Q: What does HSEsol give for Cu2GaVSe4 (copper gallium vanadium selenide) (#82)?
A: The maximum atom-resolved spin moment is 1.807 Bohr magnetons.

Q: What does MACE-MPA-0 (machine-learned potential) give for Ir5Ni2Pt intermetallic (#6) (at a pressure of 6 GPa)?
A: The atomic volume is 13.6 Å3/atom.

Task: estimate the SevenNet-0+D3(BJ) (machine-learned potential) result for Sc2Sb2SeTe5 (#160).
Answer: Hill shear modulus 13.38 GPa, modulus of elasticity (Hill average) 36.28 GPa, elastic tensor component C11 64.37 GPa, elastic tensor component C12 26.87 GPa, elastic tensor component C13 32.73 GPa and elastic tensor component C33 65.08 GPa

Q: What does GFN1-xTB (tight binding) give for Ti2CN (#123) (at a pressure of 8 GPa) (remark: without LO-TO splitting)?
A: The highest optical phonon frequency at Γ is 537 cm⁻¹.

Task: estimate the DFT-PBE result for InBAsP (Pmm2) (remark: without LO-TO splitting).
Answer: highest optical phonon frequency at Γ 595 cm⁻¹

Task: estimate the DFT-PBE result for a two-dimensional structure of ordered Cd0.5Hg0.5Br2 (uniaxial strain of +0.8% in the sheet plane, transverse to the shortest primitive vector).
Answer: E_vac − E_VBM 7.07 eV

Q: What does DFT-PBE give for CrTaSe4 (chromium tantalum selenide) (#65) (remark: doubtful: it includes the strain energy of another functional's geometry)?
A: The formation energy is -0.48 eV per atom.

Q: What does DFT-PBE give for PtCoNi2Si4 (platinum cobalt nickel silicide) (#6)?
A: The average distance from the Co site to its 10 nearest neighbors is 2.512 Å.

Task: estimate the DFT-PBE result for ScYO3 (scandium yttrium oxide) (#156).
Answer: calculated density 4.794 g/cm³, nearest-neighbor distance averaged over all atoms 2.172 Å, cell parameter a 3.543 Å, c-axis lattice parameter 5.795 Å and average distance from the Sc site to its 7 nearest neighbors 2.299 Å
As measured, ScYO3 (perovskite, Pnma) has a density of 4.931 g/cm³ (from unit-cell volume).

Q: What does PBE0@PBE give for wurtzite GaN (P63mc)?
A: The theoretical smallest valence-to-conduction band gap at the same k-point is 3.859 eV.
Experimentally, it has a band gap of 3.44 eV (2H, direct).

Task: estimate the DFT (LDA) result for Ga (Cmce).
Answer: lowest optical phonon frequency at Γ (imaginary shown as negative) 72.12 cm⁻¹

Q: What does HSE06@PBE give for a sheet of Ba2SnGeS4 (remark: doubtful)?
A: The E_vac − E_CBM is 2.10 eV.

Q: What does AM05 give for Sr2AgInO4 (strontium silver indium oxide) (#123)?
A: The theoretical smallest valence-to-conduction band gap at the same k-point is 1.609 eV.

Q: What does DFT-HSE06 give for a two-dimensional structure of BiSbBr6?
A: The E_vac − E_VBM is 7.28 eV.

Task: estimate the SevenNet-0 (machine-learned potential) result for Cu2NiPbS4 (I-4).
Answer: Hill shear modulus 10.28 GPa, modulus of elasticity (Hill average) 29.20 GPa, elastic tensor component C11 75.65 GPa, elastic tensor component C12 60.47 GPa, elastic tensor component C13 56.28 GPa and elastic tensor component C33 63.22 GPa

Q: What does PET-OMat-S (machine-learned potential) give for gamma′-Cu3Al?
A: The atomic volume is 12.4 Å3/atom.

Q: What does rigid-ion Morse (force field) give for Sc2TiGeO7 (#36) (remark: doubtful: it relaxed to a cell whose proportions differ from the given one's by over 8%)?
A: The lowest optical phonon frequency at Γ (imaginary shown as negative) is -28.49 cm⁻¹.

Task: estimate the DFT (LDA) result for 4H-stannic sulfide.
Answer: elastic tensor component C33 36.16 GPa and elastic tensor component C44 14.00 GPa

Task: estimate the RPBE result for AuCoIn (P63/mmc).
Answer: density of states within about 0.2 eV of the Fermi energy 0.961 states/eV per atom, spin polarization P close to the Fermi level -52.60 % and maximum atom-resolved spin moment 0.836 Bohr magnetons

Q: What does DFT-PBE give for gamma-nickel (at a pressure of 12 GPa)?
A: The atomic volume is 10.3 Å3/atom.
In the lab, Ni (Fm-3m) at ambient pressure shows a volume of 10.94 Å³/atom (diffraction).

Task: estimate the DFT-r2SCAN result for Zn3S2Se (#119) (biaxially strained by -1.5% in the (001) plane, cell otherwise fixed).
Answer: hole effective mass mh* harmonically averaged over directions 0.372 mₑ, elastic strain energy 5.133 meV atom⁻¹ and mean biaxial stress (tension positive) -2.588 GPa

Task: estimate the DFT-PBE result for Na2PtO6 (sodium platinum oxide) (#148) (at a pressure of 6 GPa).
Answer: volume change -7.827 %

Q: What does SCAN give for GeNbAsO6 (P312)?
A: The hole effective mass mh* harmonically averaged over directions is 0.579 mₑ.

Q: What does DFT-PBEsol give for YYbAl2O6 (yttrium ytterbium aluminum oxide) (#164) (+1.2% [1-100]/[0001] shear strain) (remark: doubtful; 4f levels left out)?
A: The theoretical VBM–CBM gap is 3.62 eV.